Ba5P2O2 (space group Fmmm, orthorhombic)
functional: r²SCAN+rVV10
C44: 18.0 GPa
C55: 19.5 GPa
C66: -0.4 GPa

Cs3PmAc2Te6 (cesium promethium actinium telluride) (space group C2/m, monoclinic)
functional: r²SCAN+rVV10
hole effective mass along the a axis: 0.60 m_0
hole eff. mass (b direction): 0.61 m_0
hole effective mass m_h* normal to the (001) plane: 2.7 m_0

KCrSe2 (space group R-3m)
functional: r2SCAN
total magnetic moment per atom: 0.75 μB per atom
expt.: saturation moment per atom = 0.6825 μB (in a saturating field, 2 K, vibrating-sample magnetometry)

Sc4MgAu5 (space group P4/mmm)
functional: r2SCAN
DOS(E_F): 0.56 per eV per atom

Ba2Pd3CuGe4 (barium palladium copper germanide) (space group P-4m2, tetragonal)
functional: r2SCAN
wavelength of the reflectance dip: 420 nm
dip reflectance: 31 %

La3Zn4Ge4 (lanthanum zinc germanide) (space group C2/m, monoclinic)
functional: r2SCAN
abs. cross section per particle volume (small sphere in water, 400–700 nm): 12 μm²/μm³
abs. cross section per particle volume (small sphere in water, 700–1350 nm): 4.7 μm²/μm³

intermetallic SrGa2 (space group P6/mmm, hexagonal)
functional: r2SCAN
remark: metallic, and in good metals electrons carry most of the heat
Wiedemann–Franz estimate of κ_e at T = 300 K: 27 W/m·K
K/G: 1.29
longitudinal acoustic velocity: 4.44 km/s
speed of sound (transverse waves): 2.74 km/s
v_m: 3.02 km/s
characteristic Debye temperature Θ: 305 K
minimum phonon thermal conductivity: 0.63 W/m·K

Li3SrCrN3 (lithium strontium chromium nitride) (space group R-3, rhombohedral)
functional: r2SCAN
principal component of the electric field gradient at the lithium site: -0.11 ×10²¹ V/m²
lithium electric field gradient (EFG) asymmetry parameter: 0.82
absolute value of the nuclear quadrupole coupling constant of lithium: 0.106 MHz
frequency of the uppermost Li NQR line: 0.059 MHz
principal component of the electric field gradient at the strontium site: -5.84 ×10²¹ V/m²
strontium electric field gradient (EFG) asymmetry parameter: 0.01

LaMgB5O10 (space group P21/c, monoclinic)
functional: r2SCAN
B_0: 155 GPa

MnSnO3 (space group R3c)
functional: GW (G₀W₀@r²SCAN)
computed min. direct gap: 2.11 eV
computed band gap in the presence of spin-orbit coupling: 1.99 eV
quasiparticle renormalization factor Z at the VBM: 0.72
Z(CBM): 0.81

moschelite (HgI) (space group I4/mmm, tetragonal)
functional: r²SCAN+rVV10
conduction-band density-of-states effective mass: 0.61 m_0
CB effective density of states at 300 K: 1.2e+19 cm⁻³
gap to the next-higher conduction band: 3.31 eV
m_h: 0.66 m_0
hole density-of-states effective mass: 2.6 m_0
N_V (300 K): 1e+20 cm⁻³

Hf2Ru5AlB2 (hafnium ruthenium aluminum boride) (space group P4/mbm, tetragonal)
functional: r2SCAN
plasma frequency: 3.61 eV
root-mean-square Fermi velocity: 3.46 ×10⁵ m/s
interconnect figure of merit ρλ: 15.2 ×10⁻¹⁶ Ω m²
lowest free-carrier plasma energy: 2.66 eV
largest principal plasma frequency: 4.99 eV
figure of merit ρλ along the optimal transport axis: 9.10 ×10⁻¹⁶ Ω m²

C26H24N2O6 (space group P-1, triclinic)
functional: r²SCAN+rVV10
conduction-band density-of-states effective mass: 5.1 m_0
CB effective density of states at 300 K: 2.9e+20 cm⁻³
gap to the next-higher conduction band: 0.23 eV
hole density-of-states effective mass: 16 m_0
N_V (300 K): 1.6e+21 cm⁻³
energy separation between the two highest valence bands: 0.55 eV

intermetallic NdZn3 (space group Pnma, orthorhombic)
functional: r2SCAN
perceptual lightness L*: 79
a* (CIELAB colour): 3
CIE b*: 0.00
C*_ab: 3

ZrFeRh4Zn2 (space group P4/mmm)
functional: r2SCAN
relative change in magnetic moment per unit volumetric strain, (dM/M)/(dV/V): 0.44
bulk modulus: 199 GPa

Sr2Pd6AlAs (strontium palladium aluminum arsenide) (space group R-3m, rhombohedral)
functional: r2SCAN
Sr 4d PDOS at E_F (states/eV/Sr atom): 0.053
Pd 4d PDOS at E_F (states/eV/Pd atom): 0.11
Al 3p PDOS at E_F (states/eV/Al atom): 0.047
As 4s PDOS at E_F (states/eV/As atom): 0.001
As 4p PDOS at E_F (states/eV/As atom): 0.17